Computed values

Within DFT (PBEsol), WMoIrRu (space group Pmmm, No. 47) is found to have a formation energy of -0.14 eV per atom.
BaTiP2S8 (space group P-3) (+3% biaxial strain in the (0001) plane) was studied in PET-OMat-S+D3(BJ) (machine-learned potential), where its volume equals 21.9 Å³ per atom.
YRuZn (space group P-6m2, No. 187) was studied in r2SCAN meta-GGA, where its volume equals 19.1 Å³ per atom.
Within PET-OMat-S (machine-learned potential), Hf3ZrCN3 (space group Pm-3m) (+0.8% biaxial strain in the (110) plane) is found to have a lowest optical phonon at the zone centre (negative if imaginary) of 142.7 cm⁻¹.
Within r2SCAN meta-GGA, HfTiMo2N4 (space group P2/m, No. 10) is found to have a volume of 10.4 Å³ per atom.
Experiment gives Ni2In3 (P-3m1) a volume of 17.65 Å³/atom (diffraction). Within DFT (PBEsol), Ni2In3 (space group P-3m1, No. 164) is found to have a volume of 17.3 Å³ per atom.
Within r2SCAN meta-GGA, ordered Ga0.8Al0.2Sb (space group Imm2, No. 44) (shear strain of +2.25% between the [001] and [010] directions) is found to have an energy relative to the unstrained cell of 1.966 meV/atom and a shear stress of 0.967 GPa.
Within GFN1-xTB (tight binding), WPt3S8 (space group P-3m1) (remark: doubtful: it relaxed to a cell whose proportions differ from the given one's by over 8%) is found to have a density of states within about 0.4 eV of the Fermi level of 0.400 states/eV per atom.
Within r²SCAN+D3(BJ), H3F2 (space group P1, No. 1) (at 6 gigapascals) is found to have a lattice constant a of 3.331 Å, a density of 1.882 g/cm³, a shortest distance from H to its first shell of neighbours of 0.737 Å and a change in volume of -35.06 %.
LaBiO2S (space group P2_1/m, No. 11) was studied in HSE06 hybrid DFT, where its mean distance from S to its 11 nearest neighbours equals 3.320 Å.
As measured, AgInTe2 (I-42d) has a highest zone-centre phonon of 168 cm⁻¹ (far-infrared reflectivity). chalcopyrite AgInTe2 was studied in PET-OMat-S (machine-learned potential) (remark: without LO-TO splitting), where its highest zone-center phonon equals 153 cm⁻¹.
SrAu2P (space group I-4m2) was studied in r2SCAN meta-GGA, where its density of states within about 0.2 eV of the Fermi level equals 0.461 states/eV per atom, its mean Fermi velocity equals 4.129 10⁵ m/s, its Drude plasma energy (mean over directions) equals 3.321 eV, its Drude plasma energy (in the basal plane) equals 2.812 eV, its Drude plasma energy (along c) equals 4.156 eV and its resistivity times mean free path, ρλ (mean over directions) equals 20.45 10⁻¹⁶ Ω m².
La2PTe (space group R-3m, No. 166) (lattice parameters set to La2AsTe values) was studied in WC, where its calculated band gap equals 0.00 eV.
Cu2Ga2S5 (space group P-3m1, No. 164) was studied in DFT-LDA, where its density of states within about 0.2 eV of the Fermi level equals 0.474 states/eV per atom.
Within WC, BaTiN2 (space group P4/nmm) (on the lattice of BaHfN2) is found to have a calculated band gap of 0.65 eV.
NaAgTl2S2Se2 (space group C2) was studied in r2SCAN meta-GGA, where its volume equals 28.5 Å³ per atom.
NbMo2C2 (space group R-3m) was studied in r2SCAN meta-GGA, where its volume equals 12.0 Å³ per atom.
W5AlN6 (space group P3m1, No. 156) was studied in DFT (PBEsol), where its bulk modulus equals 296 GPa.
K2CuGaF6 (space group C2/m, No. 12) was studied in r2SCAN meta-GGA, where its density equals 3.003 g/cm³, its mean distance to the nearest neighbour equals 1.979 Å, its lattice constant a equals 7.107 Å, its lattice constant b equals 9.931 Å, its lattice constant c equals 6.029 Å and its β of the conventional cell equals 122.2 °.
Ta3VW2C3 (space group P3m1) was studied in rev-vdW-DF2, where its calculated band gap equals 0.00 eV.
Within BEEF-vdW, CuO2F6 (space group P-1, No. 2) (at 1 gigapascals) is found to have a volume of 12.8 Å³ per atom.
NbPt2Al3 (space group P4/mmm, No. 123) was studied in PET-OMAD-S (machine-learned potential) (remark: without LO-TO splitting), where its highest zone-center phonon equals 350 cm⁻¹.
Within HSE06 hybrid DFT, Ba2Cd3Ge (space group R-3m, No. 166) is found to have an elastic constant C33 of 50.76 GPa, an elastic constant C44 of 18.88 GPa, a Poisson's ratio (Hill average) of 0.275, a longitudinal speed of sound in a polycrystal of 3.031 km/s, a transverse speed of sound in a polycrystal of 1.690 km/s and an elastic Debye temperature of 182.4 K.
Within r²SCAN+SOC, Pt4AgTiCu4 (space group Pmmm, No. 47) is found to have a volume of 14.0 Å³ per atom.